Computed values

r2SCAN gives La5Nb3N10 (space group P4mm, no. 99) a volume per atom of 15.4 A^3/atom.
r2SCAN gives Ce2Co2In (space group P4/mbm, no. 127) a volume per atom of 20.1 A^3/atom.
r2SCAN+U predicts that scheelite lutetium lithium fluoride has a volume per atom of 11.4 A^3/atom.
r2SCAN+U predicts that NaNi2O4 (space group Imma) has a volume per atom of 10.3 A^3/atom.
r2SCAN+rVV10 predicts that ordered Na2.5Li0.5Sb (space group P4/nmm, no. 129) has a volume per atom of 24.1 A^3/atom.
r2SCAN+U predicts that Na2MnCl4 (space group Pbam, no. 55) has a volume per atom of 22.6 A^3/atom. Experiment gives it a volume of 22.66 Å³/atom (diffraction).
r2SCAN predicts that NbVW2 (space group Fm-3m) has a volume per atom of 15.6 A^3/atom.
r2SCAN gives triiron tetraselenide (space group C2/m, no. 12) a volume per atom of 20.2 A^3/atom. In experiments on it, the volume is 17.70 Å³/atom (diffraction).
r2SCAN+rVV10 gives ZnSi(OH)6 (space group P1, no. 1) a volume per atom of 6.7 A^3/atom.
r2SCAN predicts that LiZnP (space group F-43m) has a volume per atom of 15.5 A^3/atom. Measurements on it find a volume of 16.08 Å³/atom (diffraction).
r2SCAN+rVV10 predicts that Rb2NdScSe4 (space group R3m, no. 160) has a volume per atom of 29.9 A^3/atom.
r2SCAN predicts that NaHfI5 (space group Fddd, no. 70) has a volume per atom of 42.6 A^3/atom.